HSE06 predicts that the (110) face of cubic ZnSe (6.0 Å film) has an electron affinity of 3.4 eV. In the lab, it shows an electron affinity of 4.12 eV ((110) face, photoemission ionisation energy minus band gap).
r²SCAN predicts that the (001) face of magnesium oxide (MgO) (space group Fm-3m) (10.4 Å film) has an electron affinity of 1.1 eV. Measurements on MgO (Fm-3m) find an electron affinity of 0.85 eV.
LDA gives the (11-20) face of indium gallium aluminum arsenide (InGaAlAs3) (space group P3m1) (6.1 Å film) an electron affinity of 5.0 eV.
PBEsol gives the (101) face of Gd2O2Se (space group I4/mmm) (10.9 Å film) an electron affinity of 1.7 eV.
PBEsol+D3(BJ) predicts that the (11-20) surface of MgZn2S2Se (space group P3m1) (7.8 Å film) has an electron affinity of 3.6 eV.
PBE predicts that a (100)-cut slab of ordered AlP0.6As0.4 (about 8 Å thick ({110} on the underlying cubic axes)) has an electron affinity of 4.2 eV.
HSE06@PBE predicts that the (100) surface of rutile GeO2 (space group P42/mnm) (6.6 Å film) has an electron affinity of 5.8 eV.
r²SCAN predicts that the (11-20) face of CdGa4As4S (space group R3m) (4.0 Å film) has an electron affinity of 3.5 eV.
PBE+D3(BJ) predicts that the (010) face of indium telluride (InTe) (space group C2/m) (8.9 Å film) has an electron affinity of 4.4 eV.
HSE06@PBE predicts that an isolated sheet of ordered In0.75Ga0.25Se0.75S0.25 (space group Pm) (2 layers) has an electron affinity of 4.3 eV.
PBEsol+D3(BJ) gives an isolated sheet of ordered SnS1.5Se0.5 (space group Pm) (3 layers) (remark: doubtful) an electron affinity of 5.3 eV.
r²SCAN+D3(BJ) predicts that a sheet of ZrSnS2Se2 (space group Pm) (1 layer) (remark: doubtful) has an electron affinity of 6.2 eV.
PBEsol gives the (100) surface of YSc2InN4 (space group I-4m2) (11.6 Å film) an electron affinity of 2.8 eV.
PBEsol gives the (0001) face of quartz (SiO2) (space group P3_121) (7.3 Å film) an electron affinity of 4.9 eV. In experiments on SiO2 (amorphous), the electron affinity is 0.9 eV (298 K).
r²SCAN predicts that the (001) face of ruthenium selenide (RuSe2) (space group Pa-3) (5.9 Å film) has an electron affinity of 4.3 eV.
LDA predicts that the (100) face of TiO2-B (17.6 Å film) has an electron affinity of 5.2 eV. Experimentally, TiO2 (phase not stated) has an electron affinity of 3.9 eV.
PBEsol gives the (11-20) face of InGaNAs (space group P3m1) (7.4 Å film) an electron affinity of 4.3 eV.
HSE06@PBE predicts that an isolated sheet of alpha-SnSe (4 layers) has an electron affinity of 3.5 eV. In experiments on SnSe (orthorhombic (GeS-type, Pnma)), the electron affinity is 4.03 eV ((100) face, photoemission plus optical absorption).
r²SCAN+D3(BJ) predicts that an isolated sheet of beta-GaSe (space group P6_3/mmc) (3 layers) has an electron affinity of 3.7 eV. Measurements on GaSe (phase not stated) find an electron affinity of 3.35 eV.
HSE06@PBE predicts that the (001) face of monoclinic ZrO2 (10.4 Å film) has an electron affinity of 2.8 eV. In the lab, ZrO2 (phase not stated) shows an electron affinity of 2.4 eV.
LDA gives a (0001)-cut slab of Si3N4 (about 7 Å thick) an electron affinity of 4.2 eV.
LDA predicts that the (100) face of beta-Ga2O3 (space group C2/m) (18.2 Å film) has an electron affinity of 5.7 eV. In the lab, it shows an electron affinity of 4 eV (single crystal, (100) face, photoemission spectroscopy).
r²SCAN predicts that the (100) face of titanium platinum palladium silicide (Ti2PtPdSi2) (space group Pmn2_1) (3.8 Å film) has an electron affinity of 4.5 eV.
LDA gives the (100) face of ordered Cd0.2Zn0.8S (space group I-4m2) (7.8 Å film) an electron affinity of 4.0 eV.
r²SCAN gives the (11-20) face of BAlSb2 (space group R3m) (4.0 Å film) an electron affinity of 4.0 eV.
LDA gives the (110) face of calcium hydride (CaH2) (space group Fm-3m) (17.1 Å film) an electron affinity of 2.8 eV.
PW91 predicts that the (110) face of thortveitite-type In2Si2O7 (15.4 Å film) has an electron affinity of 4.7 eV.
HSE06 predicts that the (010) face of In3P2As (space group Imm2) (6.4 Å film) has an electron affinity of 4.3 eV.
PBE predicts that a sheet of ZrTiN2Cl2 (space group Pmm2) (2 layers) (remark: doubtful) has an electron affinity of 5.4 eV.
PBE+D4 gives the (11-20) face of ordered Cs0.5Rb0.5H (space group R-3m) (10.7 Å film) an electron affinity of 1.0 eV.
PBEsol+D3(BJ) gives the (11-20) face of ordered GaP0.6As0.4 (space group R3m) (7.9 Å film) an electron affinity of 4.1 eV.
PBE+D3 predicts that an isolated sheet of monoclinic InSe (4 layers) has an electron affinity of 4.2 eV. Measurements on InSe (layered, R3m) find an electron affinity of 4.45 eV (few layers).